Computed values

As measured, NbAs (I41md) has a volume of 17.39 Å³/atom (diffraction).
Q: What does HISS give for NbAs [P4/nmm]?
A: The cell volume per atom is 17.0 Å3/atom.